DFT results

[PBEsol] triclinic ClCsHORb (space group P1): volume per atom = 26.3 Å^3/atom
[rVV10] monoclinic Se4WZn (space group C2/c), pressure: 1.5 GPa: volume per atom = 24.8 Å^3/atom
[r2SCAN] A15 W, +0.75% biaxial strain parallel to (001): volume per atom = 16.3 Å^3/atom [measured: unstrained W (Pm-3n): volume = 16.42 Å³/atom (diffraction)]
[HSE06] Hf2CAs (space group R3m): density of states within about 0.2 eV of the Fermi energy = 0.394 states/eV per atom, average Fermi velocity = 5.320 10⁵ m/s
[r2SCAN+SOC] rhombohedral Al4Ir2Rh (space group R-3m): density of states within about 0.2 eV of the Fermi energy = 0.399 states/eV per atom
[WC] rhombohedral Co3Hf2Ir (space group R-3m): net spin moment = 0.47 μ_B/atom
[HSE06] orthorhombic CoHf2N (space group Cmcm), -2.4% [010] uniaxial strain: density of states within about 0.2 eV of the Fermi energy = 0.339 states/eV per atom, strain-induced change in total energy = 6.647 meV per atom, uniaxial stress (+ tensile, − compressive) = -6.650 GPa
[B3PW91] tetragonal FHgRb (space group P4/nmm), using the CsHgF cell parameters: theoretical E_gap = 2.36 eV